| compound | space group | system | functional | remark | maximum zone-center phonon frequency (no LO-TO splitting) [cm⁻¹] | observed |
|---|---|---|---|---|---|---|
| CsLuC2O6 | C2/c | - | DFT (PBEsol) | without LO-TO splitting | 1518 | - |
| GaHfN2F | P-6m2 | - | PET-MAD-S 1.6 (machine-learned potential) | without LO-TO splitting | 859 | - |
| BaSr2MgSn2O8 | P-3m1 | - | DFT (PBE) | without LO-TO splitting | 738 | - |
| AlB2-type yttrium disilicide | - | +3% biaxial strain in the (0001) plane, other dimensions held | PET-OMAD-S (machine-learned potential) | without LO-TO splitting | 350 | - |
| Nb3WO8 | P2/m | - | PET-MAD-S 1.6 (machine-learned potential) | without LO-TO splitting | 693 | - |
| L10 PdFe | P4/mmm | - | DFT (PBE) | without LO-TO splitting | 234 | - |
| ordered CdSe0.5Te0.5 | P-4m2 | - | Stillinger-Weber (force field) | without LO-TO splitting | 242 | - |
| Mg3CdZn2S6 | P3m1 | - | MACE-MPA-0+D3(BJ) (machine-learned potential) | without LO-TO splitting | 395 | - |
| CdAl2SiO6 | P-6m2 | - | SevenNet-l3i5 (machine-learned potential) | doubtful: it relaxed to a cell whose proportions differ from the given one's by over 8%; without LO-TO splitting | 960 | - |
| ordered W0.5Mo0.5Al2 | F222 | - | SevenNet-l3i5 (machine-learned potential) | without LO-TO splitting | 355 | - |
| Ga5ScN6 | R3 | - | GFN1-xTB (tight binding) | without LO-TO splitting | 522 | - |
| wurtzite MgO | P63mc | +3.38% shear strain between [1-100] and [11-20] | rigid-ion Morse (force field) | without LO-TO splitting | 611 | unstrained MgO (rocksalt, Fm-3m): highest zone-centre phonon 396 cm⁻¹ (single crystal, 300 K, infrared spectroscopic ellipsometry) |